Simulation summary

We ran DFT (PBEsol) on Al2B2P3Sb in Cm, No. 8 (remark: without LO-TO splitting) and found that its top zone-centre optical mode is 717 cm^-1. We ran r2SCAN meta-GGA on Al5As3InP3 in P3m1, No. 156 and found that its polycrystalline transverse sound velocity is 3.573 km/s and its Debye temperature (elastic) is 419.1 K. When FHMg in P4/nmm, No. 129 is calculated with HSE06 hybrid DFT, the calculated energy band gap is 2.4 eV. We ran HSE06 hybrid DFT on ε-NTi2 in P42/mnm, No. 136 (remark: doubtful: it includes the strain energy of another functional's geometry) and found that its E_form is -1.4 eV atom⁻¹. Experiment gives it a formation enthalpy of -397.4 kJ/mol (handbook value quoted as experimental). When Bi4Ti3O12 in I4/mmm (at 5 GPa) is calculated with DFT (PBEsol), the median optical excitation energy is 5.503 eV. We ran HSE06 hybrid DFT on PbSe2 in Pbcn, No. 60 and found that its calculated energy band gap is 0.6 eV. We ran SevenNet-0 (machine-learned potential) on AuGe4La2Ni in Amm2, No. 38 and found that its bulk elastic modulus is 88 GPa. We ran MACE-MPA-0+D3(BJ) (machine-learned potential) on Al2Mg2S3Te2 in P-3m1, No. 164 and found that its E_form is -1.0 eV atom⁻¹.